DFT results

With r2SCAN-L, we obtain for Cr2Pd3Pt3 (Fmmm) a net moment of 0.7 μB/atom.

Calculations on TiSn₃S₃Se₅ (Pm) with rVV10 yield an energy of formation of -0.5 eV/atom.

Calculations on the (0001) surface of BiAs3 (R-3m) (11.0 Å film) with PBEsol yield a density of states within about 0.2 eV of the Fermi level of 0.188 states/eV per atom.

With HSE06, we obtain for the Hf_Si (q = 0) defect (next to 3 Hf, 1 Nb, 9 Si and 1 Ti) in hafnium titanium niobium silicide (Hf₂TiNbSi₈) (C222) (36-atom cell, from the pure elements) (remark: doubtful: it includes the strain energy of another functional's geometry) a defect formation energy of 1.5 eV.

Calculations on a neutral Au vacancy (site 1 of 3) in CaAu6Zn6 (C2/m) (26-atom cell) with HSE12s yield a density of states within about 0.4 eV of the Fermi level of 0.273 states/eV per atom.

With HSE06, we obtain for the N_C defect in nickel indium carbide (Ni₃InC) (R-3m) (1 in 7) a density of states within about 0.4 eV of the Fermi level of 0.300 states/eV per atom.

With PBEsol, we obtain for PbO₂ (plumbic oxide) (C2/m) a volume of 15 Å³/atom. When PbO2 (P42/mnm) is measured, the volume is 13.88 Å³/atom (diffraction).

With HSE06, we obtain for the Zr_Gd defect in hexagonal gadolinium sesquioxide (1 in 12) a calculated widest gap near the Fermi level of 5.103 eV and a calculated gap between filled and empty levels of 0.000 eV. Experimentally, undoped Gd2O3 (Ia-3) has a band gap of 5.3 eV (approximate).

With r2SCAN, we obtain for the Cr_V defect in A-site-ordered perovskite CaMn₃V₄O₁₂ (1 in 8) a density of states within about 0.4 eV of the Fermi level of 0.279 states/eV per atom, a spin polarisation near the Fermi level of 99.97 %, a net spin moment of the cell of 39 μB and a largest spin moment on one atom of 3.690 μB.

Calculations on Zn2SiF8 (C2/m) with r2SCAN+D3(BJ) yield a calculated smallest direct gap of 6.064 eV.

With evGW0@r2SCAN, we obtain for the Bi_Si defect in magnesium metasilicate post-perovskite (Cmcm) (8.33% Bi) a calculated widest gap near the Fermi level of 2.463 eV and a calculated gap between filled and empty levels of 2.248 eV. In the lab, undoped MgSiO3 (enstatite, Pbca) shows a band gap of 8.8 eV (300 K, normal-incidence specular reflectance).

Calculations on the v_Pd (q = 0) defect in intermetallic Sc₂PdAg (Fm-3m) (32-atom cell, from the pure elements) with PET-MAD-S 1.6 (machine-learned potential) yield a defect formation energy of 2.6 eV.